Calculated properties

[DFT-LDA] rhombohedral Mg₂Cd₂HgTe₅ [R3m, No. 160], -3.6% biaxial strain in the (0001) plane: calculated Eg^dir = 0.413 eV
[HSE] sphalerite-type CdTe, +2% biaxial strain in the (111) plane: calculated Eg^dir = 1.334 eV [experiment: unstrained CdTe (F-43m): band gap = 1.56 eV (0 K)]
[HSE] monoclinic RbAg₂AuS₂ [C2/m, No. 12], +1.6% biaxial strain in the (010) plane, other dimensions held: calculated Eg^dir = 2.996 eV
[HSE] orthorhombic GaIn₃P₄ [Pmn2₁, No. 31]: calculated Eg^dir = 1.686 eV [experiment: In0.75Ga0.25P (P63mc): band gap = 1.6 eV (nanostructure, 10 K, photoluminescence assigned to band-to-band emission)]
[r2SCANh] monoclinic Ga₃Al₂As₃P₂ [Cm, No. 8], +2.25% shear strain between [001] and [010]: calculated Eg^dir = 2.223 eV
[optB86b-vdW] monoclinic P₂S₃ [P2₁/c, No. 14]: calculated Eg^dir = 2.248 eV
[GGA-PBEsol] SiGe [Pmma]: calculated Eg^dir = 0.482 eV
[GLLB-SC] CaC2-type BaO₂, -3% uniaxial strain along [100]: calculated Eg^dir = 5.456 eV
[HSE12] triclinic PdS₂Cl₆ [P1̄, No. 2], at 2 GPa: calculated Eg^dir = 3.395 eV
[GW (G₀W₀@r2SCAN)] orthorhombic LaScO₃ [Pnma, No. 62], +2.4% uniaxial strain along [010], other dimensions held: calculated Eg^dir = 6.548 eV [experiment: unstrained LaScO3 (Pnma): band gap = 6.0 eV (onset of optical conductivity)]
[HSE] SrIn2I4 [C2/m]: calculated Eg^dir = 3.298 eV
[HSE] triclinic ZnTlAlSe₃Te [P1, No. 1]: calculated Eg^dir = 1.298 eV
[evGW0@r2SCAN] Ca2In2O5 [I-42m]: calculated Eg^dir = 3.129 eV
[GW (G₀W₀@r2SCAN)] cubic BaSrYAsO₆ [F4̄3m, No. 216]: calculated Eg^dir = 6.235 eV
[revM06] rhombohedral Mg₂Zn₃Se₅ [R3m, No. 160], on the lattice of Mg2Zn3S5: calculated Eg^dir = 5.019 eV
[HSE] monoclinic AgBiO₂ [C2/m, No. 12]: calculated Eg^dir = 3.347 eV
[HSE06+D3(BJ)] trigonal ZrSn₂S₂Se₄ [P3m1, No. 156], +2.4% uniaxial strain along [0001]: calculated Eg^dir = 1.524 eV, strain energy = 1.632 meV/atom, applied uniaxial stress (σ > 0 for tension) = 0.884 GPa
[r²SCAN] cubic Ca₂AuAs [Fm3̄m, No. 225]: calculated Eg^dir = 0.555 eV
[DD-RSH-CAM] tetragonal La₂O₂Te [I4/mmm, No. 139], +0.75% uniaxial strain along [110]: calculated Eg^dir = 3.240 eV
[rev-vdW-DF2] tetragonal CsRb₂KS₂ [P4̄m2, No. 115], +3.6% uniaxial strain along [100]: calculated Eg^dir = 1.815 eV
[DD-r2SCANH] tetragonal LiZnPO₄ [I4̄, No. 82], +0.5% uniaxial strain along [100]: calculated Eg^dir = 9.604 eV
[r2SCAN+D3(BJ)] tetragonal CHN [I4mm, No. 107], at 3 GPa: calculated Eg^dir = 6.426 eV
[evGW@r2SCAN] cubic LaAlO₃ [Pm3̄m, No. 221]: calculated Eg^dir = 5.992 eV [experiment: LaAlO3 (R-3c): band gap = 5.6 eV (single crystal, optical measurement)]
[DFT-LDA] cubic TaIrGe [F4̄3m, No. 216], -1% biaxial strain in the (110) plane: calculated Eg^dir = 1.688 eV
[GW (G₀W₀@r2SCAN)] chalcopyrite LiInS₂ [I4̄2d, No. 122]: calculated Eg^dir = 3.805 eV [experiment: LiInS2 (Pna21): band gap = 3.56 eV (298 K)]
[N12] orthorhombic TeO₂ [Ima2, No. 46]: calculated Eg^dir = 3.022 eV [experiment: TeO2 (alpha-TeO2 (paratellurite), P41212): smallest direct gap = 3.79 eV (powder, diffuse reflectance spectroscopy)]
[r²SCAN] orthorhombic Mg₄Te₃Se [Amm2, No. 38]: calculated Eg^dir = 2.555 eV
[r2SCANh] cubic NaSrAlH₆ [F4̄3m, No. 216], +1.5% shear strain between [001] and [110]: calculated Eg^dir = 3.805 eV, strain energy = 0.211 meV/atom, shear stress = 0.402 GPa
[GGA-PBEsol] orthorhombic RbHS [Cmcm, No. 63], +2% biaxial strain in the (001) plane, other dimensions held: calculated Eg^dir = 2.900 eV
[DFT-LDA] tetragonal Ag₄Au₂TaNbS₈ [P4̄m2, No. 115], -3% biaxial strain in the (001) plane, other dimensions held: calculated Eg^dir = 1.366 eV
[GW (G₀W₀@HSE06)] zincblende MgSe: calculated Eg^dir = 4.640 eV [experiment: band gap = 4.05 eV (zinc blende, 300 K)]
[HISS+SOC] KTaO3 [Pm-3m]: calculated Eg^dir = 4.775 eV [experiment: smallest direct gap = 4.35 eV (single crystal, spectroscopic ellipsometry)]